DFT results

When Sn (Fd-3m) is measured, the volume is 34.19 Å³/atom (diffraction). r2SCAN predicts that α-Sn in Fd-3m has a mean atomic volume of 35 Å³ per atom.
Measurements on Cs2AgInCl6 (Fm-3m) find a volume of 28.68 Å³/atom (213 K, diffraction). MACE-MPA-0 (machine-learned potential) gives cubic caesium silver indium chloride a mean atomic volume of 31 Å³ per atom.
PET-MAD-S 1.6 (machine-learned potential) gives tetragonal Pb₂MgSe₂Te in I4/mmm, tetragonal a mean atomic volume of 28 Å³ per atom.
PET-OMat-S (machine-learned potential) gives trigonal GaAlBAs₃ in P3m1, trigonal (+3% biaxial strain in the (11-20) plane) a mean atomic volume of 21 Å³ per atom.
r2SCAN predicts that NaZnN in F-43m has a mean atomic volume of 12 Å³ per atom.
As measured, CaC2 (P-1) has a volume of 16.32 Å³/atom (diffraction). LDA gives calcium dicarbide-I a mean atomic volume of 15 Å³ per atom.
r2SCAN gives antiperovskite La₃AlN in Pm3̄m, cubic a mean atomic volume of 27 Å³ per atom.
PBEsol gives rhombohedral TaMo₂B₆ in R3̄m, rhombohedral a mean atomic volume of 9 Å³ per atom.